Calculated properties

crystal	symmetry	system	method	volume [Å³ per atom]	measured
CaYCuAg	F-43m	-	rev-vdW-DF2	22.5	-
Zr2HfNbSe8	C2/m	+1% biaxial strain in the (100) plane	rVV10	25.3	-
SiGeC$_{2}$	P$\bar{4}$m2, #115	-	PBEsol	11.1	-
Mg4ZnSe5	R3m	at 3 GPa	PBEsol	24.0	-
CdRhNiSn	F$\bar{4}$3m, #216	-	r2SCAN	15.8	-
MgIn$_{3}$Ga$_{2}$O$_{8}$	Imm2, #44	-	PBEsol	12.3	-
V$_{3}$B$_{4}$	Immm, #71	-	PBEsol	8.3	volume = 8.52 Å³/atom (diffraction)
Ag$_{2}$Cu$_{3}$Zn	P4/mmm, #123	-	r2SCAN	13.8	-
CsRbGeBrCl3	Imm2	-	r2SCAN	34.6	-
Zr$_{3}$Pt$_{2}$PdZn$_{3}$	P$\bar{6}$2m, #189	-	r2SCAN+SOC	17.3	-
Ag$_{3}$VS$_{3}$Se	R3m, #160	-	r2SCANh+SOC	27.6	-
Zr$_{2}$Al$_{3}$	Fdd2, #43	-	r2SCAN+D3(BJ)+SOC	18.3	-
GaAl$_{3}$BAs$_{5}$	R3m, #160	-1.5% (0001) biaxial strain	PET-MAD-S 1.6 (machine-learned potential)	20.6	-
Ca$_{2}$SSe	R$\bar{3}$m, #166	under uniaxial strain of -0.75% in the [0001] direction	MS-PBEl	25.4	-
Mg$_{4}$PdTl	I422, #97	-	HSE12s+SOC	21.2	-
Pd2InMg	Fm-3m	-	LDA	15.8	-
ZnIn2SnP4	I-42m	-	SOGGA11	24.6	-
Hf$_{2}$ZrLiN	P4/mmm, #123	-	LDA	16.7	-
LiAlSnS4	I-4	-	HSE06	23.5	-
Rb2ZnGeSe4	I-42m	-	LDA	25.9	-
Cs3RbPd2Te4	C2	at 2 GPa	rev-vdW-DF2	35.5	-
TiRuAl$_{5}$	P4/mmm, #123	-	PBEsol	15.9	-
tetragonal Br2 P1 Sb1 Sr4	I-4m2	at 4 GPa	MACE-MPA-0 (machine-learned potential)	31.0	-
YZrCd$_{2}$	P4/mmm, #123	-	r2SCAN	23.6	-
AgIn2AsSe2	I-4m2	-	HSE06	28.3	-
ZrSn2S2Se4	C2/m	at 0.5 GPa	rev-vdW-DF2	25.2	-
TiVMoRu	F$\bar{4}$3m, #216	-	optB88-vdW	14.5	-
ZrTaSi$_{2}$	Pmc2$_{1}$, #26	-	r2SCAN	16.3	-
NbIr	Cmcm, #63	-	r2SCAN	16.4	NbIr (P4/mmm): volume = 15.65 Å³/atom (diffraction)
ZrTa$_{3}$B$_{4}$	Pmm2, #25	-	PBEsol	11.6	-
K$_{2}$BrCl	Cmmm, #65	-	PBEsol	47.2	-
stannite CZGeS	-	-1.5% (001) biaxial strain	PBEsol	18.0	-